{"compound": "fct CoPt", "system": "under uniaxial strain of +0.5% in the [001] direction", "method": "optB88-vdW", "average DOS within approximately ±0.2 eV of the Fermi level [states/eV per atom]": 1.137, "⟨vF⟩ [10⁵ m/s]": 3.691, "DOS spin polarization near EF [%]": -64.81, "max. atomic spin moment ms [μ_B]": 1.818, "elastic strain energy [meV atom⁻¹]": 0.136, "uniaxial stress σ (positive in tension) [GPa]": 1.028, "lab value": "CoPt (P4/mmm): ordered moment 1.7 μB (for Co, on a powder)"}
{"compound": "Ge3Sn4", "space_group": "P-3m1", "method": "r2SCAN", "remark": "doubtful: the average over energy may be far from the value at the Fermi level itself, and can even change the other way", "average DOS within approximately ±0.2 eV of the Fermi level [states/eV per atom]": 0.466}